Crystal; Symmetry; Method; Mean atomic volume [A^3/atom]; measured
Bi12GeO20; I23; RPBE; 17.6; volume 15.82 Å³/atom (diffraction)
Cu2RbS4V; Ama2, No. 40; PBE; 23.9; volume 22.71 Å³/atom (293 K, diffraction)
matlockite-type lead bromide fluoride; -; r2SCANh; 22.4; volume 22.10 Å³/atom (diffraction)
calcite-type vanadium(III) borate; -; RPBE; 9.4; volume 8.64 Å³/atom (diffraction)
Ba2O8V2Zn; P2_1/c, No. 14; HSE06+D3; 14.7; volume 15.12 Å³/atom (diffraction)
antifluorite dipotassium selenide; -; AM05; 37.9; volume 37.69 Å³/atom (diffraction)
B11Li6O22Rb5; C2, No. 5; PBE+D3; 12.4; volume 12.34 Å³/atom (153 K, diffraction)
K2Mn(SO4)2·2H2O; P-1, No. 2; r2SCAN+rVV10; 11.5; volume 11.94 Å³/atom (diffraction)
Cu2SnS3 (dicopper tin trisulfide); Cc, No. 9; vdW-DF-cx; 19.8; volume 20.11 Å³/atom (diffraction)
calcite calcium carbonate; -; r2SCAN; 12.2; volume 12.25 Å³/atom (diffraction)
NaAl11O17 (sodium β-alumina); P6_3/mmc, No. 194; SCAN; 10.5; volume 10.53 Å³/atom (diffraction)
NiSO4·H2O; C2/c; B3LYP; 10.0; volume 9.50 Å³/atom (diffraction)